crystal  symmetry  functional  remark  volume per atom [Å3/atom]  experiment
Ni$_9$Hf$_4$Ti$_5$  P31m  MACE-MPA-0 (machine-learned potential)  -  14.8  -
TiNiAl5  Cm  SevenNet-0 (machine-learned potential)  -  15.5  -
Y3Cu4Si2Ge2  Cm  PBEsol  -  16.7  -
V8MoW3Ni4  I4/mmm  r2SCAN  -  13.2  -
BaNiSnGe$_2$  I4mm  SevenNet-0 (machine-learned potential)  -  22.5  -
V$_4$AuAlC$_2$  P$\bar{6}$m2  r2SCAN  -  12.1  -
ZrFe$_4$Ge$_2$  P4$_2$/mnm  HISS  doubtful  14.9  -
CaCu2Au2Al8  C2/m  MACE-MPA-0 (machine-learned potential)  -  16.6  -
rock-salt stannous telluride  Fm$\bar{3}$m  rev-vdW-DF2  -  33.5  volume = 31.45 Å³/atom (diffraction)
Sc$_4$RhCu$_2$Ga  R$\bar{3}$m  PET-OMat-S (machine-learned potential)  -  17.6  -
MgZn$_2$NiO$_4$  Cmmm  rigid-ion Morse (force field)  -  9.2  -
GaAlBP$_3$  P1  PBEsol  -  17.0  -
Na3Ba3As2Bi  P-62m  r2SCAN  -  32.3  -
Fe4Co3Ni  Pmmm  MACE-MPA-0 (machine-learned potential)  -  11.7  -
ordered Zn$_{0.5}$Cd$_{0.25}$Hg$_{0.25}$Se  I$\bar{4}$2m  HSE06  -  26.1  -
K$_2$PbSnAs$_2$  P3m1  r2SCAN  -  32.5  -
L10 NiMn  P4/mmm  LDA  -  11.3  volume = 11.89 Å³/atom (diffraction)
MgZn2O3  Cc  MACE-MPA-0 (machine-learned potential)  -  12.3  -
Hf$_2$GaN  R$\bar{3}$m  r2SCAN  -  15.3  -
HfZr4Zn5  P4/mmm  MACE-MPA-0 (machine-learned potential)  -  18.4  -
Sr$_2$CaAsPO$_8$  R3m  PBEsol  -  12.9  -
LiScPdSn  F$\bar{4}$3m  PET-OMAD-S (machine-learned potential)  -  16.8  -
SrAuBiSe$_3$  P2$_1$/m  PBEsol  -  25.4  -
Rb$_2$NaAs  P6$_3$/mmc  HSE06  -  36.4  -